{"compound": "(110) Sr₂HfSiO₆ surface", "space_group": "Fm3̄m", "system": "t_film = 10.9 Å", "method": "HSE06@PBE", "calculated band gap [eV]": 2.9}
{"compound": "(001) Ta₂MoSi₆ surface", "space_group": "C222", "system": "t_film = 6.5 Å", "method": "DFT (PBE)", "density of states within about 0.2 eV of the Fermi level [states/eV per atom]": 0.815}
{"compound": "(110) PtInGa surface", "space_group": "F4̄3m", "system": "t_film = 8.8 Å", "method": "DFT (PBE)", "work function [eV]": 4.3}
{"compound": "ordered Ge₀.₅Si₀.₅CrTe₃", "space_group": "R3", "system": "2D form, 1L", "method": "PBE+D3(BJ)", "electron affinity [eV]": 4.5}
{"compound": "ordered Al₂P₀.₅Sb₀.₅Bi", "space_group": "P3m1", "method": "DFT (PBE)", "density of states within about 0.4 eV of the Fermi level [states/eV per atom]": 0.069}
{"compound": "(010) ordered In₀.₅Ga₀.₂₅Al₀.₂₅P surface", "space_group": "Cm", "system": "t_film = 6.0 Å", "method": "DFT (r2SCAN)", "mean distance to the nearest neighbour [Å]": 2.392, "distance between the film's outermost nuclei [Å]": 4.543, "shortest distance between two atoms [Å]": 2.310}
{"compound": "beta-NaS", "system": "(0001) biaxial strain, ε∥ = +1%", "method": "hybrid DFT (HSE06)", "calculated widest gap near the Fermi level [eV]": 2.500, "calculated gap between filled and empty levels [eV]": 2.500}
{"compound": "ordered YBiSe₁.₅Te₁.₅", "space_group": "Cm", "system": "2D form, 1L", "method": "DFT (LDA)", "hole mass (harmonic mean over directions) [m_e]": 0.453}
{"compound": "PdNb2S6", "system": "sheet", "method": "DFT (LDA)", "density of states within about 0.4 eV of the Fermi level [states/eV per atom]": 0.168}
{"compound": "LiBaPdH₃", "space_group": "P6₃/mmc", "method": "WC", "volume [Å³ per atom]": 14}
{"compound": "Nb3VSe4Te4", "space_group": "P3m1", "system": "I substituting for Te (site 3 of 4), 8.33% I", "method": "PBE+D3(BJ)", "density of states within about 0.4 eV of the Fermi level [states/eV per atom]": 0.675, "spin polarisation near the Fermi level [%]": -4.42, "net spin moment of the cell [μB]": 2.525, "largest spin moment on one atom [μB]": 0.821}
{"compound": "InGaN2", "space_group": "Cm", "method": "hybrid DFT (HSE06)", "calculated widest gap near the Fermi level [eV]": 1.533, "calculated gap between filled and empty levels [eV]": 1.533, "observed": "In0.5Ga0.5N (alloy, wurtzite, P63mc): band gap = 1.75 eV (film, 295 K, optical absorption)"}
{"compound": "Pd₄S", "space_group": "P4̄2₁c", "method": "vdW-DF-cx", "density of states within about 0.2 eV of the Fermi level [states/eV per atom]": 0.542}
{"compound": "wurtzite BeO", "method": "PET-OMat-S (machine-learned potential)", "volume [Å³ per atom]": 7, "observed": "volume = 6.90 Å³/atom (diffraction)"}
{"compound": "alpha-AgGaO2", "space_group": "R-3m", "method": "SevenNet-l3i5 (machine-learned potential)", "volume [Å³ per atom]": 13, "observed": "AgGaO2 (Pna21): volume = 13.59 Å³/atom (293 K, diffraction)"}
{"compound": "Na₂IrO₃", "space_group": "C2/m", "method": "MACE-MPA-0 (machine-learned potential)", "volume [Å³ per atom]": 12}
{"compound": "Ga₆Se₅S", "system": "2D form", "method": "SCAN", "remark": "doubtful", "ionization potential [eV]": 6.2}
{"compound": "(100) In₂AlAs₃ surface", "space_group": "I4̄m2", "system": "t_film = 4.2 Å", "method": "HSEsol", "electron affinity [eV]": 3.4}
{"compound": "Sn₂Si₄C₅Ge", "space_group": "Cm", "method": "DFT (PBE)", "density of states within about 0.4 eV of the Fermi level [states/eV per atom]": 0.107}
{"compound": "(110) fluorite-type AuIn₂ surface", "system": "t_film = 4.6 Å", "method": "PET-OMat-S (machine-learned potential)", "surface energy [J/m²]": 0.5}
{"compound": "Ge₂SbAlTe₅", "space_group": "P3m1", "system": "neutral Li interstitial defect (Liᵢ), 36-atom supercell", "method": "rVV10", "calculated gap between filled and empty levels [eV]": 0.000}
{"compound": "RhCo2", "space_group": "Immm", "system": "(010) surface, 5.4 Å film", "method": "DFT (PBEsol)", "work function [eV]": 4.8}
{"compound": "Zr₂N", "space_group": "P4₂/mnm", "method": "optB88-vdW", "density of states within about 0.4 eV of the Fermi level [states/eV per atom]": 0.522}
{"compound": "VSnH", "space_group": "P6̄m2", "method": "DFT (PBEsol)", "density of states within about 0.2 eV of the Fermi level [states/eV per atom]": 0.780, "mean Fermi velocity [10⁵ m/s]": 2.646, "shear modulus (Hill average) [GPa]": 70.53, "Young's modulus (Hill average) [GPa]": 180.1, "elastic constant C11 [GPa]": 207.6, "elastic constant C12 [GPa]": 78.67}